First-principles data

- fcc Ru: LAK atomic volume 14.1 Å³/atom [lab value: Ru (P63/mmc): volume 13.57 Å³/atom (diffraction)]
- C1 In1 Nb1 Sn1 in P3m1, at a pressure of 0.5 GPa: DFT (PBE) atomic volume 20.5 Å³/atom
- tungsten chromium nitride (WCrN) in P4/nmm, [110] axis strained uniaxially by +1%: DFT (PBEsol) atomic volume 10.5 Å³/atom
- Co7Zn5B3 in Pmma: DFT (PBE) atomic volume 10.4 Å³/atom
- Ge1 O8 Si1 Sn2 in I-4, biaxially strained by +0.75% in the (100) plane: PET-OMat-S (machine-learned potential) atomic volume 10.6 Å³/atom
- Cl1 I5 Rb2 Zr1 in I4mm, at a pressure of 2 GPa: DFT (PBE) atomic volume 38.1 Å³/atom
- tantalum vanadium carbide (Ta₂VC₃) in I4/mmm, biaxially strained by +0.75% in the (001) plane: DFT (r2SCAN) atomic volume 10.7 Å³/atom
- Sr2TiRuO6 in I4/m, -2.4% biaxial strain in the (100) plane: DFT (PBE) atomic volume 11.9 Å³/atom